DFT results

Calculations on Li8Pb in I4/mmm (keeping the Li8Ge lattice) with DFT (r2SCAN) yield a DOS near EF (about ±0.2 eV) of 0.341 states/eV per atom. With DFT-PBEsol, we obtain for silicon dioxide in Ama2 (P = 12 GPa) an electron band mass of 0.48 m_0. In the lab, SiO2 (amorphous) shows an electron mass of 0.5 m_e (film, tunnelling effective mass, thermally grown thin oxide, Fowler-Nordheim tunnelling). With hybrid DFT (HSE06), we obtain for Sc5MnPd4 in P4/mmm (ferromagnetic (100) sheets with alternating magnetization) a magnetization M of 0.00 μ_B/atom. Calculations on InS in Pnnm (+3% uniaxial strain along [100]) with WC yield a theoretical min. direct gap of 1.786 eV. In experiments on unstrained InS (orthorhombic, Pnnm), the smallest direct gap is 2.58 eV (single crystal, 10 K, optical absorption). With DFT (LDA), we obtain for CaMg in Pm-3m a mean atomic volume of 28.7 Å³/atom. Calculations on InGaAlAs3 in I4mm with PET-MAD-S 1.6 (machine-learned potential) (remark: without LO-TO splitting) yield a highest-frequency Γ mode without LO–TO splitting of 304 cm^-1. Calculations on Pb5Ge3O8 in I4mm with revPBE0 yield a theoretical band gap Eg of 2.33 eV. With hybrid DFT (HSE06), we obtain for PdAg2O in Cmcm a theoretical band gap Eg of 0.00 eV. Calculations on IrPtNi3Al5 in P4mm with hybrid DFT (HSE06) yield a DOS near EF (about ±0.2 eV) of 0.235 states/eV per atom. With PET-OMat-S (machine-learned potential), we obtain for BeNi2Si in P4/mmm a shear modulus (VRH average) of 54.02 GPa, an E_Hill of 147.8 GPa, a C11 of 197.7 GPa, a C12 of 173.9 GPa, a C13 of 177.5 GPa and a C33 of 237.6 GPa. With DFT-PBEsol, we obtain for RbAgSiH6 in P312 a ρ_calc of 3.108 g/cm3, an avg. NN distance rNN of 1.795 Å, an a of 4.931 Å, a c-axis lattice parameter of 5.770 Å and a first-shell ⟨d⟩ at the H site of 1.637 Å. Calculations on Ru2RhNi2Ga5 in R-3m (uniaxial [0001] strain of -0.5%) with PBEsol+DMFT yield a largest local d moment surviving at long times in the paramagnet of 0.066 μ_B, a maximum short-time (τ = 0) d-shell moment of 1.432 μ_B and a quasiparticle mass enhancement of 1.191. Calculations on CrPt in Pmma (-3% biaxial strain in the (001) plane) with MS2 yield a magnetization M of 0.00 μ_B/atom. Calculations on Sn3HgZn3S7 in R3m with DFT (r2SCAN) (remark: doubtful: the gap is so narrow that the bands may be crossed or inverted) yield a theoretical band gap Eg of 0.12 eV. With GFN1-xTB (tight binding), we obtain for Pb3HgSe4 in P4/mmm a shear modulus (VRH average) of 42.42 GPa, an E_Hill of 109.6 GPa, a C11 of 144.1 GPa, a C12 of 109.7 GPa, a C13 of 12.21 GPa and a C33 of 231.0 GPa. With DFT (r2SCAN), we obtain for Cu6Fe2SnS8 in P-4m2 (remark: not the ground state) a DOS near EF (about ±0.4 eV) of 0.423 states/eV per atom, a spin polarization near the Fermi level of 23.13 % and a max. atomic spin moment ms of 3.276 μ_B.